Computed values

HSE06 predicts that hexagonal CaBi2HfO6 (P-6m2, #187) has a unit cell dimension a of 3.759 Å, a c of 12.71 Å, a theoretical density of 7.820 g/cm3 and a mean NN distance of 2.148 Å. mBEEF predicts that orthorhombic Rb2TlBr3 (Immm, #71) has an electron band mass of 0.66 m_e. r2SCAN gives tetragonal Fe7Sn (I4/mmm, #139) (in the unit cell of Fe7Ge) a mean NN distance of 2.493 Å and a ⟨d⟩ from the Sn site to its 12 NNs of 2.609 Å. PBEsol+DMFT predicts that Al5PtNi2 (I4/mmm) (on the lattice of Fe5PtNi2) has a long-time d-shell moment in the paramagnet (maximum over sites) of 0.029 μB, an instantaneous d-shell moment (maximum over sites) of 0.918 μB and a quasi-particle mass in units of the bare band mass of 1.043. PBEsol gives triclinic SrCa5Ir2O12 (P1, #1) a ΔE_f of -2.2 eV/atom. r2SCAN gives YCu2BiO2Se2 (Cmm2) (Cmm2 order) an electron band mass of 0.45 m_e. r2SCAN+D3(BJ) gives SeO2 (P42/mnm) a V/N of 12 Å³/atom. As measured, SeO2 (P42/mbc) has a volume of 14.58 Å³/atom (139 K, diffraction). HSE06 gives orthorhombic TiTaCo5Pt (Pmm2, #25) a V/N of 12 Å³/atom. PET-OMat-S (machine-learned potential) gives trigonal Ni2Pd4Cu3Sn3 (P3m1, #156) a V/N of 15 Å³/atom. r2SCAN gives orthorhombic YLuAu6 (Pmm2, #25) (ε = +1.5% along [001], all other strain components zero) a mean NN distance of 2.960 Å, a minimum first-shell distance around Y of 3.003 Å and a largest Y–ligand distance in the first coordination shell of 3.075 Å. LDA gives triclinic C26H12S8 (P-1, #2) (at 1 GPa) (remark: doubtful) a direction-averaged hole mass m_h (harmonic mean) of 0.897 m_e. PBEsol+DMFT gives rhombohedral VMn3Se6 (R-3, #148) (-1.6% (0001) biaxial strain) a long-time d-shell moment in the paramagnet (maximum over sites) of 3.999 μB and an instantaneous d-shell moment (maximum over sites) of 4.113 μB. r2SCAN gives tetragonal Ca2Ag8BiSb (P-4m2, #115) (+6.75% shear, axes [100] and [001]) a mean density of states in a window of roughly ±0.4 eV centred on E_F of 0.333 states/eV per atom, an E_strained − E_unstrained of 8.370 meV atom⁻¹ and a shearing stress of 1.796 GPa. HSEsol predicts that orthorhombic ordered Sc0.6In0.4N (Immm, #71) (+3% (100) biaxial strain) has a calculated E_g (direct) of 1.788 eV. revM06 predicts that trigonal In4Al2NAs5 (P3m1, #156) (at 1.5 GPa) has a calculated VBM–CBM gap of 1.3 eV. GAM gives monoclinic germanium tetrafluoride (GeF4) (C2/c, #15) (+3% biaxial (010) strain at constant perpendicular cell length) an electron band mass of 0.78 m_e. rev-vdW-DF2 gives HfPtS3Te (P3m1) (+1.5% uniaxial strain along [0001]) a lowest photon energy hν with α ≥ 10 μm⁻¹ of 1.202 eV, a reflectivity R(λ = 589 nm) of 39.09 %, a RI at 589 nm of 3.789, an optical constant k at λ = 589 nm of 1.397, a RI at 193 nm of 1.893 and an optical constant k at λ = 193 nm of 1.929. v2-sregTM gives orthorhombic SrAg2Pt (Cmcm, #63) a calculated VBM–CBM gap of 0.0 eV. rSCAN predicts that hexagonal cesium vanadium trichloride (CsVCl3) (P6_3/mmc, #194) has a magnetic moment of 0.6 Bohr magnetons per atom. mBEEF gives cubic NiAlSn (F-43m, #216) (in the unit cell of NiAlGe) a mean density of states in a window of roughly ±0.2 eV centred on E_F of 0.278 states/eV per atom, a Fermi-surface average of v_F of 10.86 10⁵ m/s and a maximum local spin moment of 0.000 μB. rSCAN predicts that tetragonal LiHg2InSe2S2 (P-4, #81) (+1% (001) biaxial strain) has an electron band mass of 0.14 m_e. evGW0@r2SCAN gives K2TaNbO6 (Cm) a calculated E_g (direct) of 4.013 eV. PET-OMAD-S (machine-learned potential) predicts that rhombohedral Al4BP5 (R3m, #160) has an elastic tensor component C44 of 41.62 GPa, a Voigt-Reuss-Hill Poisson ratio ν_VRH of 0.281, a H_V (empirical estimate) of 6.985 GPa, a longitudinal sound speed in the polycrystalline material of 7.897 km/s, an isotropic aggregate V_S of 4.359 km/s and an elastic Debye temperature θ_D of 545.2 K. PBEsol gives ZrTi5Ga2O2 (Amm2) a mean density of states in a window of roughly ±0.2 eV centred on E_F of 0.605 states/eV per atom.